Simulation summary

| Crystal | Symmetry | Case | Functional | Remark | Average volume per atom [Å^3/atom] | measured |
|---|---|---|---|---|---|---|
| V2WSi6 | C222, no. 21 | uniaxially strained by -1% along [001] | MACE-MPA-0 (machine-learned potential) | - | 13 | - |
| Ba2AsBr | R-3m, no. 166 | - | rSCAN | - | 39 | - |
| Ti6RuTeSe | P-6, no. 174 | - | r2SCAN+SOC | - | 17 | - |
| Co4Pd5PtNi2 | P1, no. 1 | ordered P1 structure with 35% unlike-atom pairs | PET-OMat-S (machine-learned potential) | - | 13 | - |
| face-centered cubic Ir | - | -1.5% (110) biaxial strain | rMS-RPBEl | - | 14 | unstrained Ir (Fm-3m): volume = 14.15 Å³/atom (diffraction) |
| Sb2S3 | R-3c, no. 167 | - | DFT (PBEsol) | doubtful: it relaxed to a cell whose proportions differ from the given one's by over 8% | 26 | Sb2S3 (Pnma): volume = 24.41 Å³/atom (diffraction) |
| Cu2In3Bi2 | C2/m, no. 12 | - | DFT (r2SCAN) | - | 23 | - |
| Sn4Si7C | Pm, no. 6 | +2% (010) biaxial strain | PET-OMAD-S (machine-learned potential) | - | 23 | - |
| LiYbRhSb | F-43m, no. 216 | - | r2SCAN+rVV10 | - | 18 | - |
| Pb4CdSe2Te3 | R3m, no. 160 | - | MACE-MPA-0 (machine-learned potential) | - | 32 | - |
| Ca4Co3Ir3Pb2 | R-3m, no. 166 | +2% (0001) biaxial strain | DFT (PBEsol) | - | 19 | - |
| C2H6Hg2O6S2 | C2/c, no. 15 | under 1.5 GPa pressure | rVV10 | - | 12 | - |
| In5Al3P4Sb4 | R3m, no. 160 | - | DFT (PBEsol) | - | 28 | - |
| TaCo4Cu | F-43m | +4.5% biaxial strain in the (001) plane | PET-OMat-S (machine-learned potential) | - | 13 | - |
| LaIr2Ga2 | P4/nmm, no. 129 | - | DFT (PBEsol) | - | 19 | - |
| Mo4Cr3WMn4Mg4 | P-43m | - | DFT (r2SCAN) | doubtful | 16 | - |